First-principles data

## Mg₂SiGeO₆ [P1], uniaxial strain ε = -0.75% along [001]
r2SCAN meta-GGA results
longest Mg bond length in the first coordination shell: 2.272 angstrom
mean lateral strain ε_lat: 0.430 %

## BaTi2AlO6 [Cm]
r2SCAN meta-GGA results
formation energy per atom: -3.13 eV atom⁻¹

## ZrAs2O6F2 [P-3m1], -2.4% uniaxial strain along [0001]
GW (G0W0@HSE06) results
calculated band gap: 7.36 eV

## Ca₂Fe₂N₃ (calcium iron nitride) [C2/m]
r2SCAN meta-GGA results
length of lattice vector a: 9.825 angstrom
b-axis lattice constant: 3.262 angstrom
length of lattice vector c: 5.588 angstrom
D_calc: 4.514 g/cm^3
mean nearest-neighbour distance: 2.001 angstrom
angle between the a and c axes of the conventional cell: 106.2 degrees

## CdPb₄Se₃Te₂ [Cm]
MACE-MPA-0 (machine-learned potential) results
V/N: 30.9 A^3/atom

## CuAl2-type dimolybdenum boride, biaxially strained by -0.5% in the (001) plane
r2SCAN meta-GGA results
perpendicular strain ε⊥ along the (001) normal: 0.438 %

## rhombohedral Lu₆MoO₁₂
r2SCAN meta-GGA results
formation energy per atom: -3.57 eV atom⁻¹

## Sc5SbBi4 [I4/m]
r2SCAN meta-GGA results
DOS within ~0.2 eV of EF: 0.157 states/eV per atom

## Mg₂SnGeP₄ [I4̄]
GGA-PBEsol results
V/N: 23.3 A^3/atom

## CaAl2SiO6 [Cc]
SevenNet-l3i5 (machine-learned potential) results
V/N: 10.9 A^3/atom

## AgAlGeO4 [I-4], I-4 order with 33% unlike pairs
HSE06 hybrid DFT results
E − E(I4̄ order, 100% unlike pairs): 55.88 meV atom⁻¹

## MgHg2Zn3Te6 [Pmm2], at 4 GPa
GGA-PBEsol results
V/N: 28.7 A^3/atom

## HfTi₄MoSi₄ (hafnium titanium molybdenum silicide) [P4/m], uniaxial strain ε = -2.4% along [110]
MACE-MPA-0 (machine-learned potential) results
E(ε) − E(0): 6.771 meV atom⁻¹
tension-positive uniaxial stress: -5.856 GPa

## Sc6MnGeN [F-43m]
PET-OMat-S (machine-learned potential) results
remark: without LO-TO splitting
top zone-centre optical mode: 484 cm^-1

## Cd2Mg4S3Se3 [P3m1]
r2SCAN meta-GGA results
V/N: 25.2 A^3/atom

## inverse Heusler Mn₂CoAl [F4̄3m]
PBEsol+SOC results
remark: doubtful
magnetic moment: 0.50 μB per atom
lab value: saturation moment per atom = 0.4875 μB (polycrystal, 5 K, SQUID)

## Cu2ZnSnS3Se [Cc]
MACE-MPA-0 (machine-learned potential) results
modulus of rigidity (Hill average): 18.99 GPa
VRH-averaged elastic modulus E: 51.18 GPa
Poisson's ratio (Hill): 0.348
longitudinal wave speed cL in a polycrystal: 4.136 km/s
polycrystalline transverse sound velocity: 1.998 km/s
elastic Debye temperature θD: 241.5 K

## Ru₇Al intermetallic [Fm3̄m], shear strain of +4.5% between the [110] and [001] directions
PET-MAD-S 1.6 (machine-learned potential) results
E(ε) − E(0): 13.98 meV atom⁻¹
shear component of the stress tensor: 7.197 GPa

## CoPtNi₃Al₅ intermetallic [I4mm]
r2SCAN meta-GGA results
DOS within ~0.4 eV of EF: 0.483 states/eV per atom
E − E(P4mm order, 18% unlike pairs): 8.562 meV atom⁻¹

## thiourea (CH4N2S) [Pnma], at 2 GPa
HSE06+D3 results
effective mass of electrons: 1.31 mₑ

## SrGe₂P₂ [R3̄m]
rev-vdW-DF2 results
length of lattice vector a: 3.903 angstrom
length of lattice vector c: 25.31 angstrom
D_calc: 4.399 g/cm^3
mean nearest-neighbour distance: 2.636 angstrom

## PdIn₂ intermetallic [I4/mcm]
revTPSS results
remark: doubtful
DOS within ~0.2 eV of EF: 0.367 states/eV per atom

## Cu2HgSnTe4 [I-42m], +3% biaxial strain in the (100) plane, other dimensions held
GGA-PBEsol results
E(ε) − E(0): 16.56 meV atom⁻¹
mean biaxial stress (tension positive): 2.869 GPa

## RbCd₄Bi₃ intermetallic [P4/mmm]
r2SCAN meta-GGA results
V/N: 33.4 A^3/atom